Calculated properties

| Compound | Symmetry | Case | Theory | Remark | Result | experimental value |
|---|---|---|---|---|---|---|
| Pt₂Se₃S | P2/m | - | rev-vdW-DF2 | - | computed band gap E_g 0.00 eV | - |
| Sr2Ru2NiIrAs4 | C222 | -2.4% biaxial strain in the (010) plane | HISS | - | computed band gap E_g 0.00 eV | - |
| BaBi | P6̄m2 | - | PET-OMAD-S (machine-learned potential) | - | average volume per atom 43.8 Å3/atom | - |
| RbCd₂BO₃Br₂ | R32 | - | r2SCAN+D3(BJ) | - | heat of formation -1.82 eV per atom | - |
| Al₂Cu | Pmmm | - | HSE06 hybrid DFT | doubtful: it relaxed to a cell whose proportions differ from the given one's by over 8% | average volume per atom 14.6 Å3/atom | Al2Cu (I4/mcm): volume 14.96 Å³/atom (diffraction) |
| Hg₅Se₂Te₃ | R3m | -0.75% uniaxial strain along [1-100] | SevenNet-l3i5 (machine-learned potential) | - | lowest Γ-point phonon frequency excluding acoustic modes (imaginary reported as negative) 15.73 cm⁻¹ | - |
| Ba2GaAl | R3m | +1.5% biaxial strain in the (0001) plane | HSE06 hybrid DFT | without LO-TO splitting | highest Γ-point phonon frequency 285 cm⁻¹ | - |
| In₅NP₂As₂ | R3m | -0.8% biaxial strain in the (0001) plane | r2SCAN50 | - | computed band gap E_g 1.39 eV | - |
| In₂Se₂S | Cm | - | HSE06+D3(BJ) | - | computed direct band gap 1.801 eV; harmonic mean of the directional hole effective masses 0.893 m₀ | - |
| Hf₄Ti₄BiAsSb₂ | Amm2 | - | revTPSS | - | density of electronic states g(E) within roughly 0.4 eV on either side of the Fermi level 0.674 states/eV per atom | - |
| Hf₃NbC₄ | Cmmm | - | HSE06 hybrid DFT | - | lowest Γ-point phonon frequency excluding acoustic modes (imaginary reported as negative) 134.7 cm⁻¹ | - |
| 1T-hafnium(IV) sulfide | - | - | DFT-LDA | - | lowest Γ-point phonon frequency excluding acoustic modes (imaginary reported as negative) 156.6 cm⁻¹ | - |
| CdI2-type silicon(IV) sulfide | P3̄m1 | - | PET-OMat-S+D3(BJ) (machine-learned potential) | - | Tr(κ_L)/3 at 300 K 27.62 W/mK; κ_lat ⊥ c at 300 K 40.22 W/mK; c-axis lattice thermal conductivity at 300 K 2.442 W/mK; direction-averaged lattice contribution to the thermal conductivity at 300 K with every element isotopically pure 28.03 W/mK | - |
| Pb3Zn2SeTe4 | R3m | - | r2SCAN meta-GGA | without LO-TO splitting | highest Γ-point phonon frequency 194 cm⁻¹ | - |
| Ga₂PSb | P4̄m2 | - | DFT-LDA | - | computed direct band gap 0.178 eV | - |
| SrInGaSe₄ | I222 | - | r2SCAN meta-GGA | - | harmonic mean of the directional hole effective masses 0.770 m₀; max. Γ phonon freq. (computed cell) 265.5 cm⁻¹; alloy formation enthalpy from the I422 parent compounds SrIn₂Se₄ and SrGa₂Se₄ 2.828 meV per atom | - |
| Sc₂Co₂MnCuGe₄ | C222 | - | DFT (PBEsol) | - | polycrystalline P-wave velocity 5.480 km/s; transverse sound velocity v_t of the polycrystalline aggregate 2.762 km/s; θ_D from the mean sound velocity 375.7 K | - |
| Ga4P2AsSb | P3m1 | - | HSE06 hybrid DFT | - | computed direct band gap 0.276 eV | - |
| B4 magnesium selenide | - | -1.5% biaxial strain in the (10-10) plane | PBEsol+D3(BJ)+SOC | - | lowest Γ-point phonon frequency excluding acoustic modes (imaginary reported as negative) 49.24 cm⁻¹ | - |
| Zr2TaNbGe2 | Immm | -3% biaxial strain in the (001) plane | DFT (PBEsol) | - | density of electronic states g(E) within roughly 0.2 eV on either side of the Fermi level 0.424 states/eV per atom; strain energy E_s 37.88 meV per atom; mean in-plane stress σ_∥ (positive = tensile) -11.84 GPa | - |
| PdCuGa2 | Fm-3m | - | HSE06 hybrid DFT | - | density of electronic states g(E) within roughly 0.2 eV on either side of the Fermi level 0.166 states/eV per atom; average Fermi velocity 14.90 10⁵ m/s | - |
| Ga₇N₃Sb₃As | P1 | - | DFT-LDA | - | density of electronic states g(E) within roughly 0.4 eV on either side of the Fermi level 0.133 states/eV per atom | - |
| Ti₂V₂C₃N | Cmmm | - | HSE06 hybrid DFT | - | average volume per atom 9.2 Å3/atom | - |
| wurtzite zinc telluride | P6₃mc | +2.4% biaxial strain in the (0001) plane, other dimensions held | DFT-LDA | - | strain energy E_s 12.09 meV per atom; mean in-plane stress σ_∥ (positive = tensile) 2.889 GPa | - |